DFT results

## Ga5P3Se3 in Pmm2
HSEsol results
Θ_D (elastic): 332.9 K

## Zn4BeSe5 in I-4
GGA-PBEsol results
Θ_D (elastic): 300.4 K

## Mo2RuNb in P4/mmm
GGA-PBEsol results
Θ_D (elastic): 402.0 K

## La2PbTiO6 in R-3
GGA-PBEsol results
Θ_D (elastic): 330.8 K

## Al2CuZr in P4/mmm
HISS results
Θ_D (elastic): 507.2 K

## epsilon-iron monosilicide
PET-OMAD-S (machine-learned potential) results
Θ_D (elastic): 664.4 K
expt.: Debye temperature 690 K (from elastic constants, ultrasonic elastic constants)

## CuAuLaCa in P3m1
GGA-PBEsol results
Θ_D (elastic): 198.8 K

## CdZrNi2 in P4/mmm
HSE results
Θ_D (elastic): 293.9 K

## Ni2AgAl3 in Cmmm
GGA-PBEsol results
Θ_D (elastic): 418.8 K

## CuK4TlO2S in P4/mmm
HISS+SOC results
Θ_D (elastic): 207.3 K

## GaAl4As5 in I-4
GFN1-xTB (tight binding) results
Θ_D (elastic): 309.6 K

## Co3Y2Ge in R-3m
GGA-PBEsol results
Θ_D (elastic): 342.1 K

## ordered PbSe0.75S0.25 in Cm
r²SCAN results
Θ_D (elastic): 80.43 K

## SrLa2S2F4 in I4/mmm
HISS+SOC results
Θ_D (elastic): 392.1 K

## CuNb2Si2 in Immm
HSE results
Θ_D (elastic): 545.4 K

## ordered AlP0.75As0.25 in Amm2
PET-MAD-S 1.6 (machine-learned potential) results
Θ_D (elastic): 489.1 K

## SrKSb in P4/nmm
GGA-PBEsol results
Θ_D (elastic): 130.1 K

## Lu2C3N6 in C2/m
r²SCAN results
Θ_D (elastic): 429.2 K

## TiZnAg2S3Te in Cm
GGA-PBEsol results
Θ_D (elastic): 192.8 K

## Al4GaAs3N2 in R3m
GGA-PBEsol results
Θ_D (elastic): 379.4 K

## AgCaSb in P6_3mc
r²SCAN results
Θ_D (elastic): 258.8 K

## InGa5PBi5 in Pmm2
GGA-PBEsol results
Θ_D (elastic): 178.5 K

## ZrSc3 in P4/mmm
GGA-PBEsol results
Θ_D (elastic): 321.4 K

## Sr2PdPtBi2 in Pc
GGA-PBEsol results
Θ_D (elastic): 166.4 K